DFT results

Mn2Mo (Fmmm)
functional: DFT-PBEsol
electronic density of states near the Fermi level (within about 0.4 eV): 1.508 states/eV per atom
spin polarization near E$_{F}$: 55.76 %
largest atomic spin magnetic moment: 1.330 μ_B

CaSiAs2 (I-42d)
functional: mBEEF
orientationally averaged effective hole mass (harmonic average): 0.356 mₑ

ordered GaAs$_{0.8}$Sb$_{0.2}$ (R3m), P = 1.5 GPa
functional: DFT-PBEsol
lowest optical phonon frequency at Γ (imaginary shown as negative): 36.54 1/cm

K2HfNbO6 (Fm-3m)
functional: MS0
ΔE$_{f}$: -2.71 eV per atom

Ba4SbICl4 (Cm), +0.5% uniaxial strain along [010]
functional: DFT-r2SCAN
mean atomic volume: 39.1 A^3/atom

Y$_{2}$S$_{2}$BrI (Pmm2), in the Sc$_{2}$S$_{2}$BrI lattice
functional: PET-OMat-S+D3(BJ) (machine-learned potential)
remark: without LO-TO splitting
maximum zone-center phonon frequency (no LO-TO splitting): 401 1/cm

BaSi2 (P6/mmm), +1% uniaxial strain along [11-20], other dimensions held
functional: DFT-HSE06
lowest optical phonon frequency at Γ (imaginary shown as negative): -112.3 1/cm

MgCdZnO$_{3}$ (Imm2)
functional: optPBE-vdW
orientationally averaged effective hole mass (harmonic average): 0.610 mₑ

ferroelectric LiTaO$_{3}$, +3% (0001) biaxial strain
functional: DFT-PBEsol
mean atomic volume: 11.0 A^3/atom
experimental value: unstrained LiTaO3 (R3c): volume 10.57 Å³/atom (293 K, diffraction)

CsPbSb (R3m)
functional: DFT (LDA)
elastic Debye temperature θ$_{D}$: 129.0 K

AlPtCu$_{4}$ (F$\bar{4}$3m)
functional: DFT-HSE06
electronic density of states near the Fermi level (within about 0.2 eV): 0.264 states/eV per atom

Sr3SeTe2 (P-3m1)
functional: DFT (LDA)
lowest optical phonon frequency at Γ (imaginary shown as negative): 70.03 1/cm

AuCa$_2$N (No. 160)
functional: WC
average electron effective mass: 0.18 mₑ

SrLaAgCu (F$\bar{4}$3m)
functional: DFT-r2SCAN
volumetric mass density: 6.192 g/cm3
nearest-neighbor distance averaged over all atoms: 3.260 Å
cell parameter a: 7.529 Å
Sr-site bond length averaged over the 8 nearest neighbours: 3.260 Å

KAuSe2 (P4/mbm), -3% biaxial strain in the (100) plane, other dimensions held
functional: DFT-HSE06
lowest optical phonon frequency at Γ (imaginary shown as negative): 21.04 1/cm

1T-HfSe$_{2}$
functional: PET-MAD-S 1.6+D3(BJ) (machine-learned potential)
mean atomic volume: 25.1 A^3/atom

Rh2InSn (P4/mmm)
functional: PBEsol+DMFT
largest screened d-shell local moment in the paramagnetic phase: 0.064 μ_B
largest instantaneous d-shell magnetic moment: 1.138 μ_B
quasiparticle mass enhancement: 1.097

cubic perovskite BaMoO$_{3}$
functional: PET-OMat-S (machine-learned potential)
mean atomic volume: 14.2 A^3/atom

SrLaZn$_{2}$Si$_{2}$ (C2/m)
functional: DFT-PBEsol
electronic density of states near the Fermi level (within about 0.4 eV): 0.404 states/eV per atom
Γ-point frequency of the computational cell's topmost phonon branch: 321.7 1/cm

HSbS2 (C2/m), +2.4% biaxial strain in the (010) plane, other dimensions held
functional: BEEF-vdW
remark: without LO-TO splitting
maximum zone-center phonon frequency (no LO-TO splitting): 2594 1/cm

HfRu$_{2}$TiO$_{8}$ (Cmm2)
functional: DFT-PBEsol
K$_{0}$: 257 GPa

CsRb$_{2}$PF$_{6}$ (R3)
functional: DFT-PBEsol
remark: doubtful: two programs disagree under PBEsol
orientationally averaged effective hole mass (harmonic average): 6.097 mₑ

K5CuO4 (C2/m)
functional: DFT-r2SCAN
average electron effective mass: 5.24 mₑ

Ti (P6/mmm), uniaxial strain ∥ [1$\bar{1}$00]: -2.4%
functional: DFT-PBEsol
lowest optical phonon frequency at Γ (imaginary shown as negative): 132.9 1/cm

CaAuZn$_{2}$Si (I4mm), uniaxial strain ∥ [100]: -3.6%
functional: DFT-HSE06
remark: without LO-TO splitting
maximum zone-center phonon frequency (no LO-TO splitting): 332 1/cm

Sr$_{3}$S$_{2}$Se (P$\bar{3}$m1)
functional: DFT-PBEsol
elastic Debye temperature θ$_{D}$: 309.2 K

Nb$_{2}$TiSiC$_{4}$ (P3m1), uniaxial strain ∥ [11$\bar{2}$0]: +2.4%
functional: DFT-HSE06
calculated band gap: 0.00 eV

BeMgGeTe4 (I-4)
functional: PET-MAD-S 1.6 (machine-learned potential)
C$_{44}$: 26.80 GPa
ν$_{H}$: 0.264
polycrystalline longitudinal sound velocity: 3.408 km s⁻¹
speed of sound (shear waves, polycrystal): 1.929 km s⁻¹
elastic Debye temperature θ$_{D}$: 204.5 K

Ba$_{6}$Te$_{2}$S$_{3}$Se (C2)
functional: DFT (LDA)
mean atomic volume: 34.7 A^3/atom

YCuNiP2 (I-4m2), on the lattice of CaCuNiP2
functional: DFT-r2SCAN
ρ$_{0}$ × λ (∥ c): 9.953 10⁻¹⁶ Ω m²

Ba$_{2}$Mg$_{2}$TeSe$_{3}$ (Pm)
functional: DFT (LDA)
mean atomic volume: 27.7 A^3/atom

ordered GaP$_{0.75}$Sb$_{0.25}$ (Amm2), in the In$_{4}$P$_{3}$Sb lattice
functional: DFT-r2SCAN
remark: without LO-TO splitting
maximum zone-center phonon frequency (no LO-TO splitting): 275 1/cm